Within HSE06, Cd2Si2AsP3 (C2, #5) is found to have a calculated band gap of 1.9 eV. the Gd2S3-type scandium oxide (100) surface (Pnma, #62) (film 8.4 angstroms in thickness) was studied in HISS, where its calculated band gap equals 5.2 eV. Experimentally, bulk Sc2O3 (cubic, Ia-3) has a band gap of 6.0 eV. TiTaNbRh (P4mm, #99) was studied in HSE06, where its calculated band gap equals 0.0 eV. The (100) surface of PbSbO2I (Cmcm) (11.5 Å film) was studied in HISS, where its calculated band gap equals 2.7 eV. Experiment gives bulk PbSbO2I (alloy, I4/mmm) a band gap of 2.48 eV (UV/Vis diffuse reflectance). TeSe (P212121, #19) was studied in HSEsol, where its calculated band gap equals 0.0 eV. Experimentally, Se0.5Te0.5 (alloy, P3121) has an optical gap of 0.75 eV (approximate, nominal composition, optical absorption). Within LAK, the corundum-type indium oxide (0001) surface (film 4.9 angstroms in thickness) is found to have a calculated band gap of 1.7 eV. Experimentally, bulk In2O3 (corundum (α), R-3c) has an optical gap of 3.7 eV. The (110) surface of WAs2 (Cmc21) (12.6 Å film) was studied in PBEsol, where its calculated band gap equals 0.0 eV. Within HSE12s, the LaNiCuGa (11-20) surface (R3m, #160) (film 10.5 angstroms in thickness) is found to have a calculated band gap of 0.0 eV. Within HSE06, dititanium carbide (P-3m1, #164) is found to have a calculated band gap of 0.0 eV. La2Ir2Al2Ga (C2/m) was studied in vdW-DF3-opt1, where its calculated band gap equals 0.0 eV. Pt2ZnAu (C2/c, #15) was studied in LDA, where its calculated band gap equals 0.0 eV. Within PBEsol, the PtPdTe2Se2 (010) surface (Pc, #7) (film 13.0 angstroms in thickness) is found to have a calculated band gap of 0.0 eV.